* MgTlBi intermetallic [P4/nmm]: r2SCAN+rVV10 crystal density 7.97 g/cm³, cohesive energy E_c 2.43 eV/atom
* Sc3Ir5Ga2 intermetallic [R-3m]: PBE crystal density 13.13 g/cm³, E_hull (compound itself excluded from the hull) 9 meV atom⁻¹, cohesive energy E_c 6.25 eV/atom, D(E_F) 0.08 per eV per atom
* potassium silver cobalt bromide (K2AgCoBr6) [P2_1/c]: r2SCAN+rVV10 largest atomic magnetic moment 2.26 μB, magnetic polarization J 0.08 T, unsigned degree of spin polarisation at E_F 99 %, energy advantage of parallel spin alignment over the best alternative arrangement 26 meV per magnetic atom
* Cs2Si2S5 [R3]: r2SCAN+rVV10 magnetization M 0.0 Bohr magnetons per atom
* magnesium manganese sulfide (MgMnS2) [Imm2]: a study of an altermagnet's splitting in HSE06 (with r2SCAN+rVV10's k-mesh correction) (remark: from a coarse k-mesh) average altermagnetic spin splitting (HSE06) 0.141 eV
* calcium nickel silicide (CaNi5Si3) [Cm]: r2SCAN crystal density 5.44 g/cm³, E_hull (compound itself excluded from the hull) 236 meV atom⁻¹, cohesive energy E_c 4.74 eV/atom, D(E_F) 0.51 per eV per atom
* sodium lithium aluminum fluoride (NaLi2AlF6) [Pna2_1]: DD-r2SCANH DD-r²SCANH E_g(min. direct) − E_g(fundamental) 0.00 eV
* rubidium lithium iron fluoride (RbLi2FeF6) [R-3]: r2SCAN+U volume per atom 15 Å³ per atom
* thallium niobium oxide (TlNbO4) [C2/c]: r2SCAN crystal density 7.82 g/cm³, E_hull (compound itself excluded from the hull) 46 meV atom⁻¹, cohesive energy E_c 5.31 eV/atom
* Er2Pt2Sn intermetallic [P4/mbm]: PBE (remark: 4f moments left out) magnetization M 0.0 Bohr magnetons per atom
* NiFeO2(OH)2 [Fdd2]: r2SCAN+U crystal density 4.75 g/cm³, E_hull (compound itself excluded from the hull) 41 meV atom⁻¹
* Zr3N2Se2Br2 [P-3m1]: HSE06 calculated E_g 0.8 eV
* Hf4ZrTi [P-6m2]: r2SCAN (remark: the magnetic order is undecided) largest atomic magnetic moment 0.42 μB, magnetic polarization J 0.02 T, unsigned degree of spin polarisation at E_F 0.0 %, energy advantage of parallel spin alignment over the best alternative arrangement 1 meV per magnetic atom
* HB3O5 [P21]: G0W0 from r2SCAN calculated direct bandgap E_g,dir (G0W0 with SOC) 11.74 eV, lowest direct bandgap relative to the fundamental bandgap (one-shot GW with spin-orbit interaction) 0.34 eV
* MnPCl8 [P4_2/n]: PBE largest atomic magnetic moment 3.30 μB, magnetic polarization J 0.12 T, energy advantage of parallel spin alignment over the best alternative arrangement 0.0 meV per magnetic atom
* lead fluosilicate [R-3m]: r2SCAN magnetization M 0.0 Bohr magnetons per atom
* Be2SiF8 [P-3m1]: r2SCAN+rVV10 magnetization M 0.0 Bohr magnetons per atom
* YPtCd2 intermetallic [Fm-3m]: r2SCAN volume per atom 20 Å³ per atom
* HfAuCd intermetallic [P-62m]: r2SCAN G 44 GPa, elastic modulus 119 GPa
* potassium chromite [P6_3/mmc]: PBEsol+DMFT at 600 K relative spectral weight of the magnetic ions at the poorer edge of that gap 76 %
* AgAuS [Cmcm]: HSEsol calculated E_g 1.4 eV
* YMg2Ni9 intermetallic [R-3m]: r2SCAN crystal density 7.08 g/cm³, E_hull (compound itself excluded from the hull) -4 meV atom⁻¹, cohesive energy E_c 4.35 eV/atom, D(E_F) 0.67 per eV per atom
* barium lead chloride (BaPb2Cl6) [P3]: G0W0 with the Bethe-Salpeter equation (from r2SCAN) calculated optical gap E_opt from G_0W_0 plus the Bethe-Salpeter equation 5.01 eV, lowest direct excitonic transition energy from G₀W₀ and the Bethe–Salpeter equation 5.01 eV, calculated excitonic binding energy entering the optical bandgap 0.54 eV
* half-Heusler DyNiSb: PBE (remark: 4f levels left out) calculated E_g 0.3 eV [observed: band gap = 0.13 eV (quoted experiment)]